Calculated properties

When La2FeTe (R-3m) is calculated with LAK, the net spin moment is 0.0 μB per atom.
When CuGaO2 (Pna21) (-0.8% uniaxial strain along [001]) is calculated with CAM-B3LYP, the theoretical band gap is 4.5 eV. Experiment gives unstrained CuGaO2 (Pna21) a band gap of 1.47 eV (powder, diffuse reflectance absorption edge).
When MoReS4 (P21/m) is calculated with SCAN (remark: doubtful: it includes the strain energy of another functional's geometry), the formation energy from the elements is -0.6 eV/atom.
When BaCrS2 (P4/nmm) (spins 90° spiral) is calculated with DFT-LDA, the near-Fermi-level density of states (DOS, window half-width ≈ 0.4 eV) is 0.350 states/eV per atom, the largest local spin magnetic moment μ_spin is 2.852 Bohr magnetons and the relative energy (ferromagnetic start = 0) is 9.787 meV per Cr atom.
When Hg3Zn4Te7 (R3m) (-1.5% biaxial strain in the (0001) plane) is calculated with DFT (PBEsol), the V/N is 30 Å3/atom.
When zincblende Sn0.5Ge0.5 is calculated with DFT (PBEsol), the νH is 0.255, the Vickers hardness predicted by an empirical model is 4.704 GPa, the polycrystalline longitudinal elastic wave velocity vl is 4.123 km/s, the aggregate shear-wave velocity VS is 2.364 km/s and the Debye temperature from elastic constants is 256.0 K.
We ran PBEsol+DMFT on double perovskite Ba2FeMoO6 (Fm-3m) and found that its long-time d-shell moment in the paramagnet (maximum over sites) is 4.744 Bohr magnetons and its largest equal-time local magnetic moment of any d shell is 4.769 Bohr magnetons.
We ran r2SCAN meta-GGA on Pt7Ge (Fm-3m) (+2% uniaxial strain along [110], other dimensions held) and found that its near-Fermi-level density of states (DOS, window half-width ≈ 0.2 eV) is 1.077 states/eV per atom, its energy relative to the unstrained structure is 5.203 meV/atom and its uniaxial tensile stress (negative in compression) is 5.407 GPa.
We ran HSE06 hybrid DFT on ordered MnGe0.5Sn0.5 (P4/mmm) (on the lattice of Mn2GeAl) and found that its theoretical band gap is 0.0 eV.
When CoAlCl6 (C2/c) is calculated with r2SCAN+rVV10 (remark: doubtful), the electron effective mass is 4.42 m0.
When Sn2Pt3S5Se5 (P3m1) is calculated with DFT-LDA, the theoretical band gap is 0.2 eV.
When A15 V3Pb is calculated with DFT (PBEsol), the lowest zone-center optical phonon frequency (negative if imaginary) is 66.33 cm^-1.
We ran MS2 on antifluorite Mg2Sn (Fm-3m) and found that its V/N is 26 Å3/atom. In experiments on Mg2Sn (Fm-3m), the volume is 25.73 Å³/atom (diffraction).
We ran HSE06 hybrid DFT on ordered AlP0.5As0.5 (R3m) and found that its E − E(I-42d ordering) is 5.238 meV/atom.
We ran HSE06 hybrid DFT on NaAlSiO4 (I-4) and found that its theoretical band gap is 6.6 eV.
We ran r2SCAN meta-GGA on Na2O (Fd-3m) (+2% biaxial strain in the (111) plane, other dimensions held) and found that its energy relative to the unstrained structure is 3.463 meV/atom and its average in-plane stress (σxx + σyy)/2 (tensile > 0) is 0.655 GPa.
When SrCu6F8 (R-3) is calculated with HSEsol, the theoretical band gap is 1.8 eV.
When LuSiO (R-3m) is calculated with HSE06 hybrid DFT, the bulk modulus B is 117 GPa.
We ran DFT-LDA on LuBi (Pm-3m) and found that its near-Fermi-level density of states (DOS, window half-width ≈ 0.2 eV) is 0.936 states/eV per atom.
We ran optB86b-vdW on Ba3Sr3Pb2SbGe3 (C2) and found that its near-Fermi-level density of states (DOS, window half-width ≈ 0.4 eV) is 0.553 states/eV per atom.
When Ni7CuIn4 (P-6m2) is calculated with DFT-LDA (remark: doubtful: it includes the strain energy of another functional's geometry), the formation energy from the elements is 0.0 eV/atom.
We ran r2SCAN meta-GGA on GaBr2I (C2/m) and found that its electron effective mass is 1.42 m0.
We ran PBEsol+DMFT on LiFeHfZrO6 (R3) and found that its long-time d-shell moment in the paramagnet (maximum over sites) is 4.716 Bohr magnetons and its largest equal-time local magnetic moment of any d shell is 4.743 Bohr magnetons.
We ran PBEsol+DMFT on Tl2RuCl2Br4 (C2/m) (-2.25% biaxial strain in the (010) plane) and found that its long-time d-shell moment in the paramagnet (maximum over sites) is 1.697 Bohr magnetons and its largest equal-time local magnetic moment of any d shell is 2.105 Bohr magnetons.